Calculated properties

Crystal, Symmetry, System, Functional, Remark, Theoretical energy gap [eV], experimental value
Mg7PbSe6Te2, Amm2, -2.4% uniaxial strain along [001], GGA-PBEsol, -, 1.76, -
alpha-quartz SiO2, -, -0.5% (0001) biaxial strain, GGA-PBE, -, 5.71, "unstrained SiO2 (α-quartz, P3121): band gap 8.9 eV"
ordered Mg0.5Zn0.5O, #51, -, LDA (VWN), -, 1.50, "Mg0.5Zn0.5O (alloy): band gap 4.5 eV (film, metastable solid solution)"
cubic Na2WO4, -, -, HSE06@PBE, -, 6.50, -
KBH8O7, #2, -, HSE06@PBE, -, 6.25, -
LiBiO2, P4mm, +1.5% biaxial strain in the (100) plane, PBE0@PBE, -, 2.82, -
Na5LiS6, Amm2, -, HSE06@PBE, -, 1.74, -
NaInO2, #99, at the lattice parameters of CuInO2, SCAN, -, 0.00, "unstrained NaInO2 (rhombohedral delafossite, R-3m): band gap 3.9 eV (powder, diffuse reflectance spectroscopy)"
SnSi3C2Ge2, Cm, +1% uniaxial strain along [001], GGA-PBEsol, -, 0.00, -
TiSiO4, #5, -, GGA-PBE, -, 3.83, -
Ca4SiIBr3, #215, -, DFT-LDA, -, 0.38, -
Nb2MoN3, #187, +3% uniaxial deformation along [1-100], LAK, -, 0.00, -
La2RuMnO6, #225, -, GGA-PBE, -, 0.00, -
PbHf3Se8, #65, -0.75% uniaxial deformation along [010], RPBE, -, 0.00, -
TlGaTe2, #140, -4.5% uniaxial deformation along [001], DFT-LDA, doubtful: the gap is so narrow that the bands may be crossed or inverted, 0.08, unstrained TlGaTe2 (I4/mcm): band gap 1.2 eV (indirect)
Pb2ZrSnO6, #38, -, GLLB-SC, -, 4.17, -
GeSiN2O, #8, -1.5% uniaxial deformation along [010], GLLB-SC, -, 5.69, -
ordered Hf0.25Zr0.75Se2, #164, "+1.6% biaxial strain in (0001), no Poisson relaxation", optB86b-vdW, -, 0.15, -
wurtzite CdS, P63mc, "+2% biaxial strain in the (0001) plane, other dimensions held", GGA-PBEsol, -, 1.01, "unstrained CdS (greenockite, P63mc): band gap 2.4 eV"
ZnSiN2, #156, -, GW (G₀W₀@PBE), -, 1.75, -
NiPtF6, R-3, -, LDA+U, -, 2.05, -
Cu3Se2, P-421m, +2.25% biaxial strain in the (001) plane, GGA-PBE, -, 0.00, -
cubic InP, #216, -, GGA-PBEsol, -, 0.59, "band gap 1.34 eV (zinc blende, 300 K)"
Ca2CuGe, #38, at the lattice parameters of Ca2AgGe, GGA-PBE, -, 0.00, -